First-principles data

[PBEsol] orthorhombic Fe-Co-Ni compound Fe3Co2Ni in Cmmm, orthorhombic, +3% uniaxial strain along [100], other dimensions held: electronic DOS in a window of about ±0.2 eV centered on the Fermi energy = 0.970 states/eV per atom, degree of spin polarisation around EF = -72.27 %, maximum atom-resolved spin moment = 2.706 μ_B, uniaxial stress (tension positive) = 8.569 GPa
[GFN1-xTB (tight binding)] rhombohedral SnGe7Si2 in R3m, rhombohedral: electronic DOS in a window of about ±0.2 eV centered on the Fermi energy = 0.068 states/eV per atom, Voigt–Reuss–Hill shear modulus = 30.12 GPa, VRH Young's modulus = 78.76 GPa, elastic constant C11 = 109.0 GPa, elastic constant C12 = 48.53 GPa, elastic constant C13 = 43.37 GPa
[PBEsol] V4WCN4 in P3m1: electronic DOS in a window of about ±0.2 eV centered on the Fermi energy = 0.308 states/eV per atom
[LDA] orthorhombic nickel gallium arsenide Ni2GaAs in Pmn21, orthorhombic, +2% uniaxial strain along [010]: electronic DOS in a window of about ±0.2 eV centered on the Fermi energy = 0.395 states/eV per atom
[PBEsol] rhombohedral Ni-Al compound NiAl3 in R-3m, rhombohedral: electronic DOS in a window of about ±0.2 eV centered on the Fermi energy = 0.313 states/eV per atom, Fermi-surface average of vF = 6.882 10⁵ m/s
[r2SCAN] Na2CoNiO4 in P-3m1: electronic DOS in a window of about ±0.2 eV centered on the Fermi energy = 0.786 states/eV per atom, degree of spin polarisation around EF = 16.99 %, maximum atom-resolved spin moment = 2.641 μ_B
[revPBE] MgGePBi in R3m (remark: doubtful): electronic DOS in a window of about ±0.2 eV centered on the Fermi energy = 0.393 states/eV per atom
[LDA] body-centered cubic Mo: electronic DOS in a window of about ±0.2 eV centered on the Fermi energy = 0.614 states/eV per atom, Fermi-surface average of vF = 8.195 10⁵ m/s, Drude ħω_p (rms average over x, y and z) = 9.066 eV, ρ × λ (directional average) = 5.668 10⁻¹⁶ Ω m²; vs expt.: plasma energy = 5.78 eV (from infrared Drude fit, optical); Mo (Im-3m): product of resistivity and mean free path = 6.2 10⁻¹⁶ Ω m² (film, 295 K, by Fuchs' model, Fuchs-Sondheimer fit of resistivity against thickness)
[LDA] monoclinic Ag-Au-Ni-Sn compound AgAuNi4Sn4 in Pm, monoclinic, +2.4% uniaxial strain along [010]: electronic DOS in a window of about ±0.2 eV centered on the Fermi energy = 0.366 states/eV per atom, energy relative to the unstrained structure = 3.515 meV/atom, uniaxial stress (tension positive) = 2.881 GPa
[PW91] tetragonal Cs2LiAsI6 in P4/mmm, tetragonal, +3% biaxial strain in the (001) plane: electronic DOS in a window of about ±0.2 eV centered on the Fermi energy = 0.380 states/eV per atom
[LDA] rhombohedral GaSbTe3 in R3m, rhombohedral: electronic DOS in a window of about ±0.2 eV centered on the Fermi energy = 0.346 states/eV per atom
[PBEsol] hexagonal Ti-V compound Ti7V in P-6m2, hexagonal, +2% biaxial strain in the (0001) plane: electronic DOS in a window of about ±0.2 eV centered on the Fermi energy = 1.381 states/eV per atom, energy relative to the unstrained structure = 5.072 meV/atom, half-trace of the in-plane stress tensor (compression negative) = 2.973 GPa
[SCAN] PdCuNiSn in F-43m, at 2.5 GPa: electronic DOS in a window of about ±0.2 eV centered on the Fermi energy = 0.472 states/eV per atom, Fermi-surface average of vF = 7.446 10⁵ m/s
[vdW-DF-cx] tetragonal Ni-Ag-Cu compound NiAg2Cu4 in I4mm, tetragonal: electronic DOS in a window of about ±0.2 eV centered on the Fermi energy = 0.344 states/eV per atom
[r2SCAN] hexagonal Sc-In compound Sc2In in P63/mmc, hexagonal, -3.6% biaxial strain in the (10-10) plane, other dimensions held: electronic DOS in a window of about ±0.2 eV centered on the Fermi energy = 1.238 states/eV per atom, energy relative to the unstrained structure = 33.89 meV/atom, half-trace of the in-plane stress tensor (compression negative) = -7.023 GPa
[r2SCAN] FeB-type ThSi: electronic DOS in a window of about ±0.2 eV centered on the Fermi energy = 0.586 states/eV per atom
[LDA] hexagonal titanium rhenium selenide TiReSe4 in P-6m2, hexagonal: electronic DOS in a window of about ±0.2 eV centered on the Fermi energy = 0.755 states/eV per atom, maximum atom-resolved spin moment = 0.000 μ_B
[LDA] orthorhombic Mn-Fe-Co compound Mn2FeCo in Pmm2, orthorhombic (remark: doubtful): electronic DOS in a window of about ±0.2 eV centered on the Fermi energy = 1.163 states/eV per atom, Fermi-surface average of vF = 2.729 10⁵ m/s
[revPBE] hcp Sc: electronic DOS in a window of about ±0.2 eV centered on the Fermi energy = 2.071 states/eV per atom, Fermi-surface average of vF = 2.222 10⁵ m/s
[WC] tetragonal silver antimonide Ag2Sb in P4/nmm, tetragonal: electronic DOS in a window of about ±0.2 eV centered on the Fermi energy = 0.359 states/eV per atom
[LDA] L11 NiCu in R-3m, rhombohedral (remark: doubtful): electronic DOS in a window of about ±0.2 eV centered on the Fermi energy = 0.789 states/eV per atom
[LDA] orthorhombic Sn2NF4I in Pmmm, orthorhombic: electronic DOS in a window of about ±0.2 eV centered on the Fermi energy = 0.688 states/eV per atom
[PBEsol] LaGa2 in P6/mmm, +1% biaxial strain in the (0001) plane, other dimensions held: electronic DOS in a window of about ±0.2 eV centered on the Fermi energy = 0.547 states/eV per atom, Fermi-surface average of vF = 4.639 10⁵ m/s, energy relative to the unstrained structure = 2.857 meV/atom, half-trace of the in-plane stress tensor (compression negative) = 2.004 GPa
[optB88-vdW] hexagonal titanium molybdenum sulfide TiMoS4 in P-6m2, hexagonal, on the lattice of WMoS4 (remark: doubtful): electronic DOS in a window of about ±0.2 eV centered on the Fermi energy = 0.142 states/eV per atom